## Al2AsP (No. 160), +1.2% isotropic strain within the (0001) plane
PET-OMat-S (machine-learned potential) results
volume: 22.6 Å³ per atom

## MoO6W (No. 11), -3% [001] uniaxial strain, lateral dimensions fixed
rev-vdW-DF2 results
hole mass (harmonic mean over directions): 1.760 m_e
energy relative to the unstrained cell: 1.911 meV/atom
uniaxial stress, positive in tension: -1.195 GPa

## HgZnSn2O6 (R3), +2.4% biaxial strain in the (0001) plane
PBE results
remark: doubtful
hole mass (harmonic mean over directions): 3.889 m_e
energy relative to the unstrained cell: 12.76 meV/atom

## GaNbO4 (Cmmm)
MACE-MPA-0 (machine-learned potential) results
lowest optical phonon at the zone centre (negative if imaginary): -57.00 cm⁻¹

## LuNbO2Se2 (No. 115), P = 2 GPa
LDA results
remark: doubtful
density of states within about 0.2 eV of the Fermi level: 0.268 states/eV per atom

## cubic BaO3Zr (No. 221), initial space group: Pm-3m
BLYP results
calculated smallest direct gap: 3.435 eV
experiment: smallest direct gap = 4.86 eV (cubic perovskite, UV-visible transmittance)

## Al6Co2CuNi3 (No. 8), -1.5% strain applied along the [001] axis
EAM (force field) results
energy relative to the unstrained cell: 0.631 meV/atom
uniaxial stress, positive in tension: -1.146 GPa

## Pb2ScVO6 (P4/mmm)
PET-OMat-S (machine-learned potential) results
bulk modulus: 143 GPa

## AsLi3 (No. 225)
LDA results
shear modulus (Hill average): 39.66 GPa
Young's modulus (Hill average): 92.94 GPa
elastic constant C11: 71.43 GPa
elastic constant C12: 35.06 GPa
elastic constant C44: 66.37 GPa

## AsIn3P2 (No. 156)
PBE results
remark: doubtful: it includes the strain energy of another functional's geometry
formation energy: -0.23 eV per atom

## W3Ag (R-3m)
PBEsol results
density: 17.29 g/cm³
mean distance to the nearest neighbour: 2.662 Å
lattice constant a: 9.078 Å
lattice constant c: 2.662 Å
mean distance from the Ag site to its 8 nearest neighbours: 2.741 Å

## CN3Zr4 (No. 221)
PBEsol results
lattice constant a: 4.584 Å
density: 7.224 g/cm³
mean distance to the nearest neighbour: 2.292 Å
shortest distance from N to its first shell of neighbours: 2.292 Å
longest distance from N to its first shell of neighbours: 2.292 Å